{"formula": "brucite-type H2MnO2", "case": "sheet, 1 ML", "xc": "LDA+U", "remark": "not the ground state", "largest atomic spin magnetic moment [μB]": 4.640}
{"formula": "GeHfO4", "sg": "#15", "case": "substitutional vanadium on the hafnium site, sublattice concentration 1/4", "xc": "GGA-PBE", "largest atomic spin magnetic moment [μB]": 0.879}
{"formula": "AlLi2O4V", "sg": "#10", "xc": "PBEsol+U", "largest atomic spin magnetic moment [μB]": 1.814}
{"formula": "Li3Ni2O8Ti2", "sg": "#12", "xc": "BLYP", "largest atomic spin magnetic moment [μB]": 1.500}
{"formula": "Ni2HfTiO6", "sg": "R3", "case": "Sb substituting for Ni (site 2 of 2), 1 in 8", "xc": "GGA-PBE", "largest atomic spin magnetic moment [μB]": 1.513}
{"formula": "C2CoN2S2", "sg": "#12", "xc": "DFT-LDA", "largest atomic spin magnetic moment [μB]": 0.771, "measured": "ordered moment = 3.018 μB (for Co, 1.5 K, powder neutron diffraction)"}
{"formula": "ordered Hf0.5Zr0.5SiO4", "sg": "#82", "case": "substitutional nitrogen on the oxygen site (site 1 of 2), sublattice concentration 1/16", "xc": "GGA-PBE", "remark": "doubtful", "largest atomic spin magnetic moment [μB]": 0.492}
{"formula": "F10FeGa2Mn", "sg": "#12", "xc": "HSE", "largest atomic spin magnetic moment [μB]": 4.165}
{"formula": "Bi2MnTe4", "sg": "#166", "xc": "DFT-LDA", "largest atomic spin magnetic moment [μB]": 4.589, "measured": "ordered moment = 4.04 μB (for Mn, 10 K, neutron powder diffraction)"}
{"formula": "BaO3Zr", "sg": "#140", "case": "substitutional nitrogen on the oxygen site (site 2 of 2), 16.7% N-doped", "xc": "GGA-PBEsol", "remark": "doubtful", "largest atomic spin magnetic moment [μB]": 0.630}
{"formula": "LiSrTiH6", "sg": "F-43m", "xc": "revPBE", "largest atomic spin magnetic moment [μB]": 0.655}
{"formula": "Ba2MnMoO6", "sg": "#225", "xc": "SCAN", "remark": "doubtful: the moment doesn't fit the electron count, so bands are partly filled on this k-mesh", "largest atomic spin magnetic moment [μB]": 3.907, "measured": "ordered moment = 3.87 μB (for Mn, 1.5 K, neutron powder diffraction)"}